{"compound": "NbVNi", "space_group": "Amm2", "method": "HSE03", "density of states within about 0.4 eV of the Fermi level [states/eV per atom]": 0.833}
{"compound": "Ag2CuSiS4", "space_group": "I-4", "system": "neutral Cu-on-Si antisite, 32-atom cell, from the pure elements", "method": "PBEsol", "defect formation energy [eV]": 2.39}
{"compound": "La3FeC3 (lanthanum iron carbide)", "space_group": "Cmcm", "system": "(001) surface plane, 13.6 Å thin film", "method": "HSE06", "calculated band gap [eV]": 0.00}
{"compound": "Cd5ZnO6 (cadmium zinc oxide)", "space_group": "C2/m", "system": "Bi(Cd) (site 2 of 3), dopant: Bi, 20%", "method": "HSE06", "calculated widest gap near the Fermi level [eV]": 2.104, "calculated gap between filled and empty levels [eV]": 0.000, "lab value": "Cd5ZnO6 (alloy, Fm-3m): band gap 1.09 eV (film, ARPES)"}
{"compound": "Pd3Sb2", "space_group": "Ibam", "method": "r2SCAN+rVV10", "density of states within about 0.2 eV of the Fermi level [states/eV per atom]": 0.386}
{"compound": "intermetallic ZrTiPd", "space_group": "P4/nmm", "system": "(100) surface plane, 7.9 Å thin film", "method": "r2SCAN", "surface energy [J/m²]": 2.06}
{"compound": "Ir4Mg2CdSi (iridium magnesium cadmium silicide)", "space_group": "Fmm2", "method": "MACE-MPA-0 (machine-learned potential)", "remark": "doubtful: it relaxed to a cell whose proportions differ from the given one's by over 8%", "volume [Å³ per atom]": 14.9}
{"compound": "intermetallic RuCo4NiCu2", "space_group": "Immm", "method": "PBEsol", "density of states within about 0.4 eV of the Fermi level [states/eV per atom]": 1.294, "spin polarisation near the Fermi level [%]": -39.63, "largest spin moment on one atom [μB]": 1.446}
{"compound": "aureolin (K3CoN6O12)", "system": "neutral V(K) (site 2 of 2), pure-element reservoirs, 44-atom supercell", "method": "r2SCAN", "defect formation energy [eV]": 5.38}
{"compound": "In3Al2As4Sb", "space_group": "Imm2", "system": "(100) surface, 8.5 Å film", "method": "PBEsol", "surface energy [J/m²]": 0.58}
{"compound": "Ti4Ru", "space_group": "R-3m", "method": "r2SCAN+D3(BJ)", "volume [Å³ per atom]": 15.6}
{"compound": "MgScZr2C (magnesium scandium zirconium carbide)", "space_group": "P4/mmm", "method": "r2SCAN+rVV10", "density of states within about 0.4 eV of the Fermi level [states/eV per atom]": 0.570}
{"compound": "Ba3Au", "space_group": "Cmcm", "system": "(110) surface, 8.4 Å film", "method": "PBEsol", "surface energy [J/m²]": 0.48}
{"compound": "Y6RhZn5", "space_group": "Cmmm", "system": "(010) surface, 7.4 Å film", "method": "optPBE-vdW", "work function [eV]": 3.67}
{"compound": "HfMoN2 (hafnium molybdenum nitride)", "space_group": "P-6m2", "method": "EV93", "density of states within about 0.4 eV of the Fermi level [states/eV per atom]": 0.421}
{"compound": "AlBAs2", "space_group": "P-4m2", "system": "(100) surface, 9.1 Å film", "method": "HSE06", "calculated band gap [eV]": 0.62}